hexagonal cesium tetrafluoroborate (space group P6_3mc, no. 186) / an optimally tuned hybrid with spin-orbit coupling / calculated band gap: 13.24 eV
orthorhombic K2HfCd3As4 (space group C222, no. 21) / r2SCAN+rVV10 / calculated band gap: 0.75 eV
tetragonal Ba2FeO3Br (space group P4/nmm, no. 129) / r2SCAN+U / calculated band gap: 2.84 eV
tetragonal Re2Be (space group I4/mmm, no. 139) / PBE / calculated band gap: 0.00 eV
BaCa2F6 (space group C2/c) / HSE06 / calculated band gap: 8.94 eV
monoclinic SrCa2SnS4 (space group Cm, no. 8) / HSE06 / calculated band gap: 1.08 eV
LaReC2 (space group Cmcm) / r²SCAN / calculated band gap: 0.00 eV
monoclinic KTl2InF6 (space group P2_1/c, no. 14) / r²SCAN / calculated band gap: 4.70 eV
orthorhombic magnesium selenite (space group Pnma, no. 62) / GW (G0W0 from r2SCAN) / calculated band gap: 6.79 eV
triclinic lutetium hafnate (space group P1, no. 1), ISPIN = 1 / r²SCAN / calculated band gap: 4.71 eV
tetragonal CaBiO2Br (space group I4mm, no. 107) / HSE06 / calculated band gap: 3.20 eV
orthorhombic thallium cadmium chloride (space group Pnma, no. 62) / HSE06 / calculated band gap: 4.07 eV
monoclinic Na2LiScO2(N3)2 (space group C2/m, no. 12) / DD-r2SCANH / calculated band gap: 6.46 eV
tetragonal BaIn2Te4 (space group I422, no. 97) / HSEsol / calculated band gap: 1.51 eV
orthorhombic K2NiO2 (space group Immm, no. 71), ISPIN = 1 / r2SCAN+rVV10 / calculated band gap: 1.42 eV
trigonal zirconium phosphite (space group P-3, no. 147) / HSE06 / calculated band gap: 6.22 eV
KNaSeF6 (space group P21/m) / HSE06 / calculated band gap: 5.82 eV
Au4Al (space group P213) / r²SCAN / calculated band gap: 0.00 eV; vs experiment: band gap 0 eV (a metal, no gap)
MgS2 (space group P-421m) / HSEsol / calculated band gap: 2.75 eV
rhombohedral thorium nitride fluoride (space group R-3m, no. 166) / optB86b-vdW / calculated band gap: 2.25 eV; vs experiment: band gap 3.0 eV (approximate experimental value)
NaAgAl2S4 (space group Pc) / PBE / calculated band gap: 2.39 eV
orthorhombic ordered CaMnSb0.5As1.5 (space group Pmn2_1, no. 31) / r2SCAN+rVV10 / calculated band gap: 0.00 eV
monoclinic Sb(NH3)Cl5 (space group Cm, no. 8) / HSE06 / calculated band gap: 3.95 eV
triclinic Li8Tc6O25 (space group P1, no. 1) / r²SCAN / calculated band gap: 1.72 eV